| Crystal | Space group | measured | Theory | Average volume per atom [Å³/atom] |
|---|---|---|---|---|
| Ca₂ZnGa | Pmc2₁, no. 26 | - | r2SCAN meta-GGA | 26 |
| Nb₅Ge₃B | I4/mcm, no. 140 | - | r2SCAN meta-GGA | 16 |
| Ba (elemental barium) | Im3̄m, no. 229 | volume 63.44 Å³/atom (300 K, diffraction) | r2SCAN meta-GGA | 65 |
| Ni₃TeO₆ (trinickel tellurate) | R3, no. 146 | volume 10.34 Å³/atom (diffraction) | r²SCAN+U | 10 |
| Pa₄Tc₇Ge₆ | Im3̄m, no. 229 | - | DFT (PBEsol) | 17 |
| CsBiTe₂ | C2/c, no. 15 | - | r²SCAN+rVV10 | 48 |
| Bi₂GeTeO₈ | P2/c, no. 13 | - | r2SCAN meta-GGA | 12 |
| Ca₂Pd₅O₁₂ | P1̄, no. 2 | - | r2SCAN meta-GGA | 13 |
| BiHgF8 | P-1 | - | HSE06+D3 | 17 |
| SrIrSn₂ | Cmcm, no. 63 | - | rev-vdW-DF2 | 24 |
| Nb₆AsSeS₆ | P6̄, no. 174 | - | r2SCAN meta-GGA | 20 |
| Be₅O₄Te | C222₁, no. 20 | - | r2SCAN meta-GGA | 11 |
| CaBiReO₆ | P4̄2₁m, no. 113 | - | r2SCAN meta-GGA | 15 |
| Sc₃Ti₃N₅ | Cm, no. 8 | - | r2SCAN meta-GGA | 11 |
| KZr₂O₂N | P3̄m1, no. 164 | - | r2SCAN meta-GGA | 13 |
| Ba₂MgZnAs₂F₂ | P4̄m2, no. 115 | - | r2SCAN meta-GGA | 22 |
| Zr2NbVSi2 | P-4m2 | - | r2SCAN meta-GGA | 17 |
| Cs₂GaAlSe₄ | C2, no. 5 | - | r2SCAN meta-GGA | 35 |
| Rb2In3Re5O20 | C2/c | - | r2SCAN meta-GGA | 18 |
| CsIn₃Ga₂O₈ | R3̄m, no. 166 | - | r2SCAN meta-GGA | 13 |
| Hf₃Cd₂N₂ | R3̄m, no. 166 | - | r2SCAN meta-GGA | 16 |
| NaLa₂Th₃ | P3̄m1, no. 164 | - | r2SCAN meta-GGA | 35 |
| Na5Mo7Si4N18 | P3m1 | - | r2SCAN meta-GGA | 11 |
| Sr4GeO6 | R-3c | - | r2SCAN meta-GGA | 15 |
| CuAlTe₂ (copper aluminium ditelluride) | P2₁/c, no. 14 | - | r²SCAN+rVV10 | 25 |
| Y₃ZrO₆ | R3̄, no. 148 | - | r2SCAN meta-GGA | 14 |
| Ti₂₂WO₄₈ | P2/m, no. 10 | - | r²SCAN+U | 11 |
| YInAl₂O₆ | Pmn2₁, no. 31 | - | r2SCAN meta-GGA | 10 |
| TiTa3S6 | Pmma | - | r²SCAN+rVV10 | 18 |
| Y5AlTe4 | C2/m | - | r2SCAN meta-GGA | 29 |
| Zr₂GeSeS₄ | Pnma, no. 62 | - | r2SCAN meta-GGA | 25 |
| Sc₃V₇C₈ | R3̄m, no. 166 | - | r2SCAN meta-GGA | 11 |